DFT results

TlCl in Cmcm, under biaxial strain of +1% in the (100) plane
functional: PET-OMat-S (machine-learned potential)
V/N: 33.9 Å³/atom
measured: unstrained TlCl (Pm-3m): volume = 29.68 Å³/atom (diffraction)

Sr2Sn2O5Te in I422, external pressure of 2 GPa
functional: r2SCAN meta-GGA
calculated bandgap energy: 0.00 eV